Sm3Ir2Si2 (Cmcm): theory against experiment

Volume: calculated: r2SCAN 20.8 Å³/atom | experiment: 20.58 Å³/atom (diffraction)